First-principles data

We ran r2SCAN on B3 aluminium phosphide and found that its volume per atom is 20.6 Å³/atom.
We ran r2SCAN+rVV10 on KSr4Ag2Si2Cl2F (R-3m) and found that its volume per atom is 25.7 Å³/atom.
We ran r2SCAN on Zr5AgGa3 (P63/mcm) and found that its volume per atom is 19.6 Å³/atom.
When Ca6Sc4Mg19 (F-43m) is calculated with r2SCAN, the volume per atom is 27.4 Å³/atom.
When rhombohedral Ba7Zr(BO3)6 (R-3, #148) is calculated with r2SCAN+rVV10, the volume per atom is 14.8 Å³/atom.
When monoclinic Ge3SiO8 (P21/c, #14) is calculated with r2SCAN, the volume per atom is 8.9 Å³/atom.
When trigonal Li5Ta24Se49 (P3m1, #156) is calculated with r2SCAN+rVV10, the volume per atom is 22.0 Å³/atom.
We ran r2SCANh on monoclinic CuMg23Cd7InO32 (Cm, #8) and found that its volume per atom is 12.7 Å³/atom.
When Mg2ZnSeS2 (Cmc21) is calculated with HSE06, the volume per atom is 22.9 Å³/atom.
We ran r2SCAN on orthorhombic Y2PtSi6 (Cmce, #64) and found that its volume per atom is 18.2 Å³/atom.
Experimentally, Bi2O3 (P-421c) has a volume of 16.91 Å³/atom (diffraction). We ran r2SCAN+rVV10 on cubic bismuth trioxide (Pa-3, #205) and found that its volume per atom is 17.7 Å³/atom.
We ran r2SCAN on tetragonal MgCdS2 (I-42d, #122) and found that its volume per atom is 23.9 Å³/atom.